{"compound": "VW3", "space_group": "Cmmm", "system": "+1% biaxial strain in the (001) plane, other dimensions held", "method": "PBEsol", "density of states N(E) averaged over approximately E_F ± 0.2 eV [states/eV per atom]": 0.485, "energy difference ΔE with respect to the unstrained lattice [meV per atom]": 5.963, "mean biaxial stress (tension positive) [GPa]": 6.335}
{"compound": "Co2 Ir1 Ru1 Si8", "space_group": "Pmmm", "method": "optB86b-vdW", "density of states N(E) averaged over approximately E_F ± 0.4 eV [states/eV per atom]": 0.376}
{"compound": "Ca2 O8 P2 Sr1", "space_group": "R-3m", "system": "uniaxial strain ∥ [0001]: +3.6%", "method": "PBEsol+D3(BJ)", "cell volume per atom [Å3/atom]": 12}
{"compound": "Bi1 Cs2 I6 Na1", "space_group": "Fm-3m", "system": "(111)-plane biaxial strain: -1.5%", "method": "PW91", "theoretical E_g^dir [eV]": 2.364}
{"compound": "NaMgHBr2", "space_group": "Pmmm", "method": "PBEsol", "CBM effective mass [m_0]": 0.36}
{"compound": "Pb4SiC3", "space_group": "P3m1", "method": "rev-vdW-DF2", "density [g cm⁻³]": 8.819, "mean nearest-neighbour (NN) spacing [Å]": 2.269, "unit-cell parameter a [Å]": 3.717, "unit-cell parameter c [Å]": 14.05, "average distance from the Pb site to its 3 nearest neighbors [Å]": 2.456}
{"compound": "Mg6As2BiSb", "space_group": "C2", "method": "PBE", "cell volume per atom [Å3/atom]": 27}
{"compound": "Hf1 S2 Se2 Sn1", "space_group": "Pm", "method": "PET-OMAD-S+D3(BJ) (machine-learned potential)", "cell volume per atom [Å3/atom]": 22}
{"compound": "Ba1 O6 Sr1 Zr2", "space_group": "P4/mmm", "system": "uniaxial strain ∥ [001]: +1.6%", "method": "r2SCAN", "average strain perpendicular to the loading direction [%]": -0.308}
{"compound": "Cd4 Mg1 O8 Zn3", "space_group": "Pm", "system": "uniaxial strain ∥ [001]: -1.2%", "method": "revTPSS", "remark": "doubtful: the gap is so narrow that the bands may be inverted", "CBM effective mass [m_0]": 0.07}
{"compound": "LiCuS", "space_group": "P63/mmc", "system": "+3% biaxial strain in the (0001) plane, other dimensions held", "method": "PBE", "hole conductivity effective mass (directional harmonic mean) [m_0]": 0.243, "energy difference ΔE with respect to the unstrained lattice [meV per atom]": 18.81, "mean biaxial stress (tension positive) [GPa]": 6.102}
{"compound": "B3 Cd4 O10 Sb1", "space_group": "Cm", "method": "PBE", "unit-cell parameter a [Å]": 8.034, "b-axis length [Å]": 16.22, "unit-cell parameter c [Å]": 3.574, "density [g cm⁻³]": 5.536, "mean nearest-neighbour (NN) spacing [Å]": 1.653, "lattice parameter β (conventional cell) [deg]": 100.3}
{"compound": "stannic oxide", "space_group": "I-42d", "method": "PBE+D3(BJ)", "theoretical energy band gap [eV]": 2.3, "lab value": "SnO2 (rutile, P42/mnm): band gap = 3.8 eV (powder, UV-vis-NIR diffuse reflectance)"}
{"compound": "NaBiS2", "space_group": "P4/mmm", "method": "PBE", "formation energy from the elements [eV per atom]": -0.7}
{"compound": "zinc-blende CdS", "space_group": "F-43m", "method": "PBEsol", "cell volume per atom [Å3/atom]": 25, "lab value": "volume = 24.81 Å³/atom (diffraction)"}
{"compound": "Li8HfO6", "space_group": "R-3", "method": "SCAN", "theoretical energy band gap [eV]": 6.0}
{"compound": "Si2CGe", "space_group": "R3m", "system": "+1% uniaxial strain along [0001]", "method": "GFN1-xTB (tight binding)", "cell volume per atom [Å3/atom]": 17}
{"compound": "lead dibromide", "system": "2D sheet", "method": "PBEsol", "mean 2D Young's modulus [N/m]": 14.13}
{"compound": "As2 Ga5 N4 Sb1", "space_group": "P3m1", "system": "fixed Ga5AlN4As2 cell", "method": "HSE06", "theoretical energy band gap [eV]": 0.0}
{"compound": "Mg2SiO4", "space_group": "I4/mmm", "method": "PBE+D3(BJ)", "cell volume per atom [Å3/atom]": 9, "lab value": "Mg2SiO4 (Pnma): volume = 10.34 Å³/atom (diffraction)"}
{"compound": "Au1 Pd1 Sn2", "space_group": "P-3m1", "system": "uniaxial strain ∥ [0001]: +1.5%", "method": "PBE", "density of states N(E) averaged over approximately E_F ± 0.2 eV [states/eV per atom]": 0.375, "mean Fermi speed [10⁵ m/s]": 8.924, "energy difference ΔE with respect to the unstrained lattice [meV per atom]": 1.570, "uniaxial stress σ (positive in tension) [GPa]": 1.293}
{"compound": "C1 Hf1 N4 Ti4", "space_group": "R3m", "system": "(0001)-plane biaxial strain: -0.75%", "method": "PBEsol", "density of states N(E) averaged over approximately E_F ± 0.2 eV [states/eV per atom]": 0.357, "energy difference ΔE with respect to the unstrained lattice [meV per atom]": 1.903, "mean biaxial stress (tension positive) [GPa]": -4.101}
{"compound": "TaNbS2Se2", "space_group": "P-6m2", "method": "optB88-vdW", "density of states N(E) averaged over approximately E_F ± 0.2 eV [states/eV per atom]": 0.887}
{"compound": "Pd1 Se1 Te1", "space_group": "P3m1", "system": "(11-20)-plane biaxial strain: +2%", "method": "LDA (VWN)", "density of states N(E) averaged over approximately E_F ± 0.2 eV [states/eV per atom]": 0.480}
{"compound": "Zr2Ti3N5", "space_group": "R-3m", "system": "+2% uniaxial strain along [1-100]", "method": "PBE", "theoretical energy band gap [eV]": 0.0}
{"compound": "Zn4SnSiO8", "space_group": "F-43m", "system": "+3.6% shear strain between [110] and [001]", "method": "LDA", "theoretical energy band gap [eV]": 1.4}
{"compound": "As1 Ba2 O6 Ta1", "space_group": "P4/mmm", "system": "fixed Ba2SbTaO6 cell", "method": "r2SCAN", "density of states N(E) averaged over approximately E_F ± 0.2 eV [states/eV per atom]": 0.046}
{"compound": "Al1 Ga1 In1 P3", "space_group": "Cm", "system": "uniaxial strain ∥ [010]: -3%", "method": "r2SCAN", "cell volume per atom [Å3/atom]": 22}
{"compound": "alpha-terbium metal", "method": "PBEsol", "unit-cell parameter a [Å]": 3.469, "unit-cell parameter c [Å]": 5.576, "density [g cm⁻³]": 9.082, "mean nearest-neighbour (NN) spacing [Å]": 3.433, "lab value": "a = 3.592, c = 5.673 Å (hcp), density = 8.25 g/cm³ (at STP)"}
{"compound": "B1 Ni4 Y1", "space_group": "P6/mmm", "method": "optB88-vdW", "remark": "doubtful: it includes the strain energy of another functional's geometry", "formation energy from the elements [eV per atom]": -0.5}
{"compound": "Hf1 O6 Pb2 Ti1", "space_group": "Pmm2", "method": "PBEsol", "cell volume per atom [Å3/atom]": 13}
{"compound": "Ge2 Nb1 W1", "space_group": "Pmmm", "system": "under an applied pressure of 3 GPa", "method": "SCAN", "cell volume per atom [Å3/atom]": 16}